Simulation summary

Task: estimate the DFT (PBEsol) result for MnAl (manganese aluminum) in Cmcm, No. 63.
Answer: total magnetic moment per atom 1.17 μB per atom

Task: estimate the hybrid DFT (HSE06) result for InGa₆P₅As₂ in R3m, No. 160.
Answer: average volume per atom 21.8 Å^3/atom

Q: What does DFT (LDA) give for Zn₂Co₂N in P4/mmm, No. 123?
A: The total magnetic moment per atom is 0.21 μB per atom.

Task: estimate the DFT (LDA) result for CuGaGe in F-43m (remark: without LO-TO splitting).
Answer: ω_max(Γ) 197 cm-1

Task: estimate the MS1 result for gamma-TiAl in P4/mmm.
Answer: enthalpy of formation -0.43 eV atom⁻¹
Measurements on it find a formation enthalpy of -72.7 kJ/mol.

Task: estimate the PBEsol+D3 result for K2Mg2AsSb in P4mm.
Answer: calculated direct gap Eg,dir 1.148 eV

Q: What does DFT (LDA) give for Cu2SbPS8 in C2?
A: The average volume per atom is 21.6 Å^3/atom.

Task: estimate the HSE06+D3 result for IBr3 in P-1 (at 2 GPa).
Answer: calculated direct gap Eg,dir 1.955 eV

Q: What does DFT (r2SCAN) give for BaBeSi in Pnma, No. 62?
A: The DOS near EF (about ±0.4 eV) is 0.245 states/eV per atom, the shear modulus (VRH average) is 18.77 GPa, the E_Hill is 48.79 GPa, the polycrystalline Poisson's ratio ν (Hill average) is 0.300, the longitudinal sound velocity vl (polycrystalline) is 4.173 km/s and the polycrystalline shear wave velocity is 2.230 km/s.

Q: What does PET-OMAD-S (machine-learned potential) give for LaMo₂Sn₂C in P4/mmm, No. 123?
A: The bulk modulus K is 131 GPa.

Task: estimate the hybrid DFT (HSE06) result for ZnGaAl in F-43m.
Answer: DOS near EF (about ±0.2 eV) 0.281 states/eV per atom, Fermi-surface average of vF 13.05 10⁵ m/s, shear modulus (VRH average) 19.14 GPa, E_Hill 52.17 GPa, elastic constant C11 78.16 GPa and elastic constant C12 56.27 GPa

Q: What does DFT (PBEsol) give for MoW₃ in Immm, No. 71 (+2% (010) biaxial strain)?
A: The DOS near EF (about ±0.2 eV) is 0.496 states/eV per atom, the Fermi-surface average of vF is 7.151 10⁵ m/s, the strain-induced change in total energy is 19.72 meV/atom and the mean in-plane stress σ∥ (positive = tensile) is 9.760 GPa.

Q: What does v2-sregTM give for ScGaSb2S6 in Pm?
A: The average electron effective mass is 0.50 m₀.

Q: What does rVV10 give for Ti₃TeSe₅ in P31m, No. 157 (remark: without LO-TO splitting)?
A: The ω_max(Γ) is 276 cm-1.

Q: What does DFT (r2SCAN) give for Hf₂ZrRh in P4/mmm, No. 123 (remark: doubtful)?
A: The λe-ph is 0.897.

Q: What does hybrid DFT (HSE06) give for AuInSb₂ in P4/mmm, No. 123 (remark: doubtful: it includes the strain energy of another functional's geometry)?
A: The enthalpy of formation is 0.16 eV atom⁻¹.

Q: What does DFT (r2SCAN) give for Mg2NiAu in Fm-3m?
A: The DOS near EF (about ±0.2 eV) is 0.412 states/eV per atom, the Fermi-surface average of vF is 8.392 10⁵ m/s, the shear modulus (VRH average) is 30.56 GPa, the E_Hill is 83.05 GPa, the elastic constant C11 is 108.3 GPa and the elastic constant C12 is 92.90 GPa.

Task: estimate the DFT (r2SCAN) result for Mg₃Zr₂TiN₆ in C2/m, No. 12 (remark: doubtful).
Answer: average electron effective mass 0.42 m₀

Q: What does vdW-DF2 give for C15 TaV2 in Fd-3m?
A: The calculated energy gap is 0.00 eV.
When it is measured, the band gap is 0 eV (C-15, a metal, no gap).

Q: What does evGW@r2SCAN give for Na₄PdPtSe₄ in Cm, No. 8?
A: The calculated energy gap is 2.06 eV.

Task: estimate the DFT (r2SCAN) result for PdCuMg₂ in P4/mmm, No. 123 (remark: doubtful).
Answer: DOS near EF (about ±0.2 eV) 0.290 states/eV per atom and Fermi-surface average of vF 9.793 10⁵ m/s

Task: estimate the BEEF-vdW result for Cd₂Ga₂S₅ in P3̄m1, No. 164.
Answer: lowest optical phonon frequency at Γ (imaginary shown as negative) 46.98 cm-1

Q: What does hybrid DFT (HSE06) give for Ga5N3O3 in Pmm2?
A: The directionally averaged hole effective mass (harmonic mean) is 0.720 m₀, the shear modulus (VRH average) is 54.38 GPa, the E_Hill is 141.9 GPa, the largest normal-mode wavenumber at the simulation cell's Brillouin-zone center is 876.9 cm-1, the polycrystalline Poisson's ratio ν (Hill average) is 0.305 and the longitudinal sound velocity vl (polycrystalline) is 6.024 km/s.

Q: What does hybrid DFT (HSE06) give for Gd₃Te₂Se in P3̄m1, No. 164 (remark: not the ground state)?
A: The DOS near EF (about ±0.2 eV) is 0.408 states/eV per atom, the electron spin polarization in an energy window around EF is 29.54 %, the shear modulus (VRH average) is 30.25 GPa, the E_Hill is 78.89 GPa, the elastic constant C11 is 106.8 GPa and the elastic constant C12 is 36.38 GPa.

Q: What does PET-MAD-S 1.6 (machine-learned potential) give for K₂Ba₂BiSb in P4̄m2, No. 115 (1/1 SL)?
A: The average volume per atom is 47.6 Å^3/atom.

Q: What does DFT (LDA) give for RbNa₂P in R3̄m, No. 166?
A: The enthalpy of formation is -0.29 eV atom⁻¹.

Q: What does DFT (r2SCAN) give for InAlO3 in Pmn21?
A: The enthalpy of formation is -2.26 eV atom⁻¹.

Task: estimate the SOGGA result for Ca₂H₃Br in P3̄m1, No. 164.
Answer: lowest optical phonon frequency at Γ (imaginary shown as negative) 111.4 cm-1, ⟨ε∞⟩ 5.468, orientationally averaged refractive index in the long-wavelength limit 2.338 and birefringence Δn (ne − no) -0.236

Task: estimate the DFT (LDA) result for VCo₂Zn in P4/mmm, No. 123 (strained +4.5% in shear between [110] and [001]).
Answer: DOS near EF (about ±0.2 eV) 1.222 states/eV per atom, Fermi-surface average of vF 1.620 10⁵ m/s, strain-induced change in total energy 6.225 meV/atom and shear stress σs 4.128 GPa

Q: What does rev-vdW-DF2 give for Y₂PdSi in Amm2, No. 38?
A: The average volume per atom is 22.3 Å^3/atom.

Q: What does vdW-DF-cx give for Hg₅SSe₄ in I4̄, No. 82 (remark: doubtful: it includes the strain energy of another functional's geometry)?
A: The enthalpy of formation is -0.26 eV atom⁻¹.

Task: estimate the DFT (PBEsol) result for CV₂ in P3̄m1, No. 164 (+2.4% axial strain in the [112̄0] direction) (remark: doubtful: the cells may differ in a second way, such as a distortion that only some of them made, so their differences needn't come from the stated change).
Answer: lowest optical phonon frequency at Γ (imaginary shown as negative) 251.0 cm-1